trigonal potassium dichloroargentate(I) (KAgCl2) (space group P-3m1); r²SCAN; formation energy: -1.4 eV/atom
trigonal silicon dioxide (SiO2) (space group P3121); LDA; static dielectric constant: 5 [experiment: static permittivity 4.5 (hexagonal, at 1 MHz)]
WMoO6, sheet; HSEsol; computed smallest direct gap: 3.535 eV
hexagonal tungsten silicide; GGA-PBEsol; volume: 13 Å³/atom [experiment: WSi2 (I4/mmm): volume 13.48 Å³/atom (diffraction)]
KTl2VF6 (space group P-1); PBE+U; volume: 19 Å³/atom
BiVN2F2 (space group Cmmm), +2.25% shear strain between [001] and [100]; revTPSS; magnetic moment: 0.2 μB/atom
nisbite (nickel diantimonide), -2.4% biaxial strain in the (001) plane; GGA-PBE (remark: doubtful); energy relative to the unstrained cell: 14.11 meV/atom
rhombohedral RhCo intermetallic (space group R-3m); r²SCAN; density of states within about 0.2 eV of the Fermi level: 1.031 states/eV per atom; mean Fermi velocity: 4.199 10⁵ m/s; spin polarisation near the Fermi level: -62.67 %; largest spin moment on one atom: 2.121 μB
trigonal AlTiO3 (aluminum titanium oxide) (space group P3m1); GGA-PBE; magnetic moment: 0.2 μB/atom
t-tellurium; PBE+SOC; bulk modulus: 20 GPa [experiment: bulk modulus 19.4 GPa (trigonal chain structure, high-pressure x-ray diffraction)]
trigonal Mn3Co6Al2Sb (manganese cobalt aluminum antimonide) (space group P-3m1); PET-OMat-S (machine-learned potential); elastic constant C44: 88.62 GPa
orthorhombic RuPtPdNi intermetallic (space group Pmmm), on the lattice of FePtPdNi; LAK; density of states within about 0.2 eV of the Fermi level: 0.862 states/eV per atom; mean Fermi velocity: 3.520 10⁵ m/s; spin polarisation near the Fermi level: -51.05 %; largest spin moment on one atom: 2.176 μB
TaNbW2Se8 (space group Pmm2), -0.8% biaxial strain in the (010) plane; GFN1-xTB (tight binding); density of states within about 0.4 eV of the Fermi level: 0.483 states/eV per atom; energy relative to the unstrained cell: 1.326 meV/atom; mean in-plane stress, positive in tension: -1.359 GPa
trigonal ordered Cd0.5Hg0.5S0.5Se0.5 (space group P3m1); MACE-MPA-0 (machine-learned potential); volume: 29 Å³/atom
pyrargyrite (silver orthothioantimonite), at 2 GPa; GGA-PBE (remark: without LO-TO splitting); highest zone-center phonon: 322 cm-1 [experiment: Ag3SbS3 (R3c) at ambient pressure: highest zone-centre phonon 322 cm⁻¹ (powder, 77 K, infrared absorption)]
TiNiCu2Al8 (space group P422); rSCAN; density of states within about 0.4 eV of the Fermi level: 0.410 states/eV per atom